PBEsol run on γ-CuTi-type TiAg, +3.6% shear, axes [100] and [001] finished: density of states within about 0.2 eV of the Fermi energy = 0.468 states/eV per atom, mean Fermi velocity ⟨vF⟩ = 3.797 10⁵ m/s, strain-induced change in total energy = 4.472 meV per atom, stress in shear = 2.394 GPa
r2SCAN run on Hf3WO8 (space group Immm, no. 71) finished: ρ = 9.562 g/cm3, avg. NN distance rNN = 2.041 Å, cell length a = 6.346 Å
PBEsol run on powellite (CaMoO4), +2% axial strain along [001] at fixed cross-section finished: static k value = 12.1; vs experiment: unstrained CaMoO4 (I41/a): static permittivity 10.8 (ceramic, at microwave frequency)
PBEsol run on PbSe2 (space group Pa-3, no. 205), (111) biaxial strain, ε = +1.2% finished: lowest zone-center optical phonon frequency (negative if imaginary) = 12.70 cm⁻¹
MACE-MPA-0 (machine-learned potential) run on VRuRhZn (space group F-43m, no. 216) finished: formation energy from the elements = -0.34 eV per atom
PET-OMAD-S (machine-learned potential) run on ScAu4Zn3 (space group P4/mmm) finished: formation energy from the elements = -0.40 eV per atom
r2SCAN+SOC run on Ti2WPd3Ge3 (space group Amm2, no. 38) finished: formation energy from the elements = -0.43 eV per atom
HISS run on Mg2Y (space group P6/mmm) finished: Debye temperature from elastic constants = 356.7 K
r2SCAN run on InGa6As5Sb2 (space group Imm2, no. 44), (001) biaxial strain, ε = -1% finished: maximum first-shell bond length around arsenic = 2.612 Å, out-of-plane strain ε⊥ for the (001) orientation = 0.883 %
mBEEF run on ScGe2 (space group Cmcm), -1% biaxial strain in the (001) plane finished: cell volume per atom = 18.0 Å^3/atom
PBEsol run on ScZr2N3 (space group P-3m1) finished: room-temperature resistivity = 13.9 uOhm cm
GFN1-xTB (tight binding) run on c-BAs, uniaxial strain ε = -1.5% along [001] finished: cell volume per atom = 13.0 Å^3/atom; vs experiment: unstrained BAs (F-43m): volume 13.63 Å³/atom (diffraction)